DFT results

Formula & Symmetry & System & measured & Method & Volume per atom [Å³ per atom] \\
\hline
V3Al & Cmcm & - & - & PET-OMAD-S (machine-learned potential) & 13.5 \\
CaNiSi$_{2}$ & P6$_{3}$/mmc & - & - & PBEsol & 16.8 \\
Zn2Cd2SSeTe2 & Amm2 & -2.4% biaxial strain in the (001) plane & - & PBEsol & 26.6 \\
Al$_{4}$InP$_{2}$Sb$_{3}$ & Imm2 & -0.75% uniaxial strain parallel to [001] & - & HSE06 & 26.4 \\
Ca$_{2}$LaNbO$_{6}$ & P2$_{1}$/c & +1% uniaxial strain parallel to [001] & - & r²SCAN & 14.0 \\
KNaLiCu$_{3}$P$_{2}$ & R3m & - & - & PBEsol & 18.2 \\
MnMoS$_{4}$Cl & P4/nmm & - & - & rVV10 & 25.0 \\
Cu2CdPbSeS3 & P1 & - & - & r²SCAN & 22.9 \\
CoSn & Pm-3m & - & - & M06-SX & 15.8 \\
FrKGaAgCl$_{6}$ & F-43m & - & - & PBEsol & 25.7 \\
rock-salt InAs & Fm-3m & at 1 GPa & InAs (F-43m) at ambient pressure: volume = 27.79 Å³/atom (diffraction) & MACE-MPA-0 (machine-learned potential) & 23.0 \\
Pt$_{5}$Ni$_{7}$ & C222 & - & - & MACE-MPA-0 (machine-learned potential) & 13.2 \\
Al$_{3}$B$_{4}$P$_{5}$As$_{2}$ & Imm2 & - & - & PET-OMAD-S (machine-learned potential) & 15.6 \\
Cu2ScInS4 & P2221 & - & - & PBEsol & 20.5 \\
orthorhombic CaTiO3 & Pnma & - & volume = 11.17 Å³/atom (diffraction) & rigid-ion Morse (force field) & 11.2 \\
HfMoSi$_{2}$C$_{4}$ & P3m1 & - & - & HISS & 12.2 \\